fluorite-type lanthanum dihydride (Fm-3m) by GGA-PBEsol -> density of states within about 0.2 eV of the Fermi level 0.319 states/eV per atom, mean Fermi velocity 5.061 10⁵ m/s, Drude plasma energy (mean over directions) 3.939 eV, resistivity times mean free path, ρλ (mean over directions) 16.77 10⁻¹⁶ Ω m²; vs expt.: LaH2 (Fm-3m): plasma energy = 3.88 eV (film, ellipsometry)
InBSb2 (P-4m2) by LDA (remark: doubtful) -> density of states within about 0.2 eV of the Fermi level 0.103 states/eV per atom
zirconium ruthenium cobalt silicide (ZrRuCoSi2) (I-4m2) by GGA-PBEsol (remark: doubtful: the average over energy may be far from the value at the Fermi level itself, and can even change the other way) -> density of states within about 0.2 eV of the Fermi level 0.493 states/eV per atom
Ti2PtAl (P4/mmm) by GGA-PBE -> density of states within about 0.2 eV of the Fermi level 1.136 states/eV per atom, mean Fermi velocity 3.131 10⁵ m/s
tungsten molybdenum carbide (WMoC) (I4_1md) by optB88-vdW -> density of states within about 0.2 eV of the Fermi level 0.407 states/eV per atom
B2 MgLa (Pm-3m) by GGA-PBE -> density of states within about 0.2 eV of the Fermi level 0.988 states/eV per atom, mean Fermi velocity 3.668 10⁵ m/s
rutile iridium(IV) oxide by GGA-PBEsol -> density of states within about 0.2 eV of the Fermi level 0.468 states/eV per atom, Drude plasma energy (mean over directions) 3.955 eV, Drude plasma energy (in the basal plane) 4.268 eV, Drude plasma energy (along c) 3.240 eV, resistivity times mean free path, ρλ (mean over directions) 11.82 10⁻¹⁶ Ω m², resistivity times mean free path, ρλ (in the basal plane) 10.58 10⁻¹⁶ Ω m²
rock-salt titanium(III) nitride (Fm-3m), under uniaxial strain of +2% in the [111] direction, other dimensions fixed by r²SCAN -> density of states within about 0.2 eV of the Fermi level 0.422 states/eV per atom, mean Fermi velocity 7.065 10⁵ m/s, Drude plasma energy (mean over directions) 7.706 eV, Drude plasma energy (in the basal plane) 7.779 eV, Drude plasma energy (along c) 7.558 eV, resistivity times mean free path, ρλ (mean over directions) 6.084 10⁻¹⁶ Ω m²; vs expt.: unstrained TiN (Fm-3m): plasma energy = 7 eV
fluorite-type platinum dialuminide, +4.5% biaxial strain parallel to (110), zero out-of-plane strain by r²SCAN -> density of states within about 0.2 eV of the Fermi level 0.397 states/eV per atom, mean Fermi velocity 9.982 10⁵ m/s, mean in-plane stress, positive in tension 11.28 GPa
ruthenium tungsten molybdenum carbide (RuW2MoC4) (Pmm2), using the TaW2MoC4 cell parameters by GGA-PBEsol -> density of states within about 0.2 eV of the Fermi level 0.395 states/eV per atom
tantalum tungsten nitride (TaWN2) (P-6m2) by GGA-PBE -> density of states within about 0.2 eV of the Fermi level 0.406 states/eV per atom, mean Fermi velocity 5.564 10⁵ m/s
Heusler HfNi2Al by WC -> density of states within about 0.2 eV of the Fermi level 0.708 states/eV per atom, mean Fermi velocity 3.827 10⁵ m/s